According to DFT-HSE06, Mn3O4 [Pbcm] has a highest Mn on-site moment magnitude within atom-centered spheres of 4.23 μ_B. When Mn3O4 (I41/amd) is measured, the ordered moment is 4.2 μB (give or take 0.1, for Mn²⁺ on the tetrahedral site, the largest, at 10 K, by neutron diffraction, on a powder of the natural mineral).

According to r²SCAN+U, CaNi2RuO6 [#146] has a ⟨V_Bader⟩(Ca) of 11.2 Å3, a ⟨V_Bader⟩(Ni) of 8.5 Å3, a ⟨V_Bader⟩(Ru) of 10.1 Å3 and a ⟨V_Bader⟩(O) of 11.8 Å3.

At the DFT-r2SCAN level, NbNiRh2 [#123] shows a minimum niobium–rhodium bond distance d_min of 2.67 Å and a minimum nickel–rhodium bond distance d_min of 2.67 Å.

According to r²SCAN+rVV10, KSbSe2 [P-1] has a ΔE_f of -0.8 eV per atom.

According to r²SCAN+rVV10 shifted to the HSE06 gap, RbFeSeS [#71] has a theoretical energy difference ΔE (absorption onset minus band gap) of 0.23 eV, a direct absorption edge (α = 10 μm⁻¹) of 2.74 eV, a direct contribution to the absorption coefficient at 589 nm of 0.00 per μm and an ideal solar cell efficiency η (thickness L = 0.5 μm, direct absorption) of 11.1 %.

At the DFT-r2SCAN level, TlGeTaS5 [P-1] shows a main component V_zz of the EFG tensor at Tl of -3.61 ×10²¹ V/m², an EFG asymmetry parameter η at the Tl site of 0.73, a main component V_zz of the EFG tensor at Ge of 4.99 ×10²¹ V/m², an EFG asymmetry parameter η at the Ge site of 0.54, a Ge quadrupolar coupling magnitude of 23.6 MHz and a Ge NQR frequency ν_NQR (highest line) of 3.84 MHz.

According to DFT-r2SCAN, SrPd2CuGa4 [#166] has a L* of 83, a CIE 1976 a* coordinate of -2, a b* value of 16 and a colour coordinate C* (CIELAB) of 16.

At the DFT-r2SCAN level, AuCu3-type ScGa3 shows an elastic shear modulus of 40.0 GPa, an E-modulus of 103 GPa, a Poisson's coefficient ν of 0.29, a mass density of 6.25 g/cm³, a hydrostatic bulk modulus of 83.1 GPa and a universal anisotropy index A^U of 0.09.